First-principles data

Formula & Symmetry & Case & observed & Functional & Remark & Result \\
\hline
Ru₃NiCuAl₃ & Amm2 & - & - & r²SCAN & doubtful: it includes the strain energy of another functional's geometry & formation energy -0.4 eV per atom \\
magnesium titanium trioxide & P4mm & - & - & PBEsol+U & - & mean electron effective mass 0.49 electron masses \\
Na₄Br₃Cl & Pm3̄m & same cell size and shape as Ag₄Br₃Cl & - & HSE06 & - & calculated smallest direct gap 5.793 eV \\
WMoP2Cl2 & P-6m2 & - & - & rev-vdW-DF2 & - & volume 17 Å³ per atom \\
MnBiSbSe₄ & - & 2D sheet & - & PBEsol & - & largest spin moment on one atom 4.149 μB \\
MgZnO₂ & P3m1 & (0001) in-plane biaxial strain of -0.8% & - & PBE & - & mean electron effective mass 0.28 electron masses \\
KInS₂ & R3̄m & (0001) in-plane biaxial strain of +1.5% & - & TASK & - & hole mass (harmonic mean over directions) 0.798 m_e \\
NbW2MoSe8 & Pmm2 & -3.6% uniaxial strain along [001] & - & GFN1-xTB (tight binding) & doubtful: the average over energy may be far from the value at the Fermi level itself, and can even change the other way & density of states within about 0.4 eV of the Fermi level 0.319 states/eV per atom \\
Cu₂ScAlO₄ & C2/m & - & - & MACE-MPA-0+D3(BJ) (machine-learned potential) & - & shear modulus (Hill average) 58.67 GPa; Young's modulus (Hill average) 156.3 GPa; Poisson's ratio (Hill average) 0.332; longitudinal speed of sound in a polycrystal 6.980 km/s; transverse speed of sound in a polycrystal 3.499 km/s; elastic Debye temperature 519.3 K \\
marcasite ruthenium diphosphide & - & - & - & GW (G₀W₀@PBE) & - & calculated smallest direct gap 1.387 eV \\
fcc palladium & - & - & volume 14.75 Å³/atom (diffraction) & PBE & - & volume 15 Å³ per atom \\
AlGaV₂Se₈ & C2 & (001) in-plane biaxial strain of -1.5% & - & PBEsol & - & energy relative to the unstrained cell 1.762 meV/atom; mean in-plane stress, positive in tension -0.768 GPa \\
α-trigermanium tetranitride & - & +2.4% axial strain in the [0001] direction & - & SevenNet-0 (machine-learned potential) & - & volume 13 Å³ per atom \\
WMo₃O₁₂ & - & 2D sheet & - & HSE06 & - & calculated band gap 1.2 eV \\
Al3BAs4 & R3m & - & - & PET-OMAD-S (machine-learned potential) & - & volume 21 Å³ per atom \\
InAlSe₃ & R32 & - & - & PBE & - & density 5.276 g/cm³; mean distance to the nearest neighbour 2.623 Å; lattice constant a 6.756 Å; lattice constant c 18.09 Å; mean distance from the Se site to its first shell of neighbours 2.643 Å \\
KLiTa₂O₆ & R3 & - & - & LDA & doubtful: it includes the strain energy of another functional's geometry & formation energy -3.0 eV per atom \\
IrRhNiAl₃ & P3m1 & - & - & MACE-MPA-0 (machine-learned potential) & - & bulk modulus 200 GPa \\
Cd2SeS & P-4m2 & - & - & PBEsol & - & volume 26 Å³ per atom \\
wurtzite gallium monophosphide & - & ε_biax = +1.5% in the (0001) plane, all other strains zero & unstrained GaP (F-43m): highest zone-centre phonon 366 cm⁻¹ (300 K, infrared reflectivity) & r²SCAN & without LO-TO splitting & highest zone-center phonon frequency 366 cm⁻¹ \\
Cd5S3Se2 & R3m & - & - & Stillinger-Weber (force field) & without LO-TO splitting & highest zone-center phonon frequency 370 cm⁻¹ \\
tungsten(IV) telluride & - & 2D sheet, +1% in-plane biaxial strain & - & HSE06@PBE & - & calculated smallest direct gap 1.510 eV \\
ZrTi₃Nb₂N₆ & P4/mmm & +4.5% axial strain in the [100] direction & - & r²SCAN & - & density of states within about 0.4 eV of the Fermi level 0.454 states/eV per atom; energy relative to the unstrained cell 24.52 meV/atom; uniaxial stress, positive in tension 16.57 GPa \\
RuNbO₄ & Cmmm & - & - & r²SCAN & - & density of states within about 0.2 eV of the Fermi level 0.597 states/eV per atom \\